Calculations on TiTaSi4 (Pmma) with DFT (PBE) yield an average volume per atom of 14.8 Å³/atom.
In the lab, Sc2Si2O7 (C2/m) shows a volume of 11.47 Å³/atom (diffraction). With PET-MAD-S 1.6 (machine-learned potential), we obtain for thortveitite (scandium disilicate) an average volume per atom of 11.5 Å³/atom.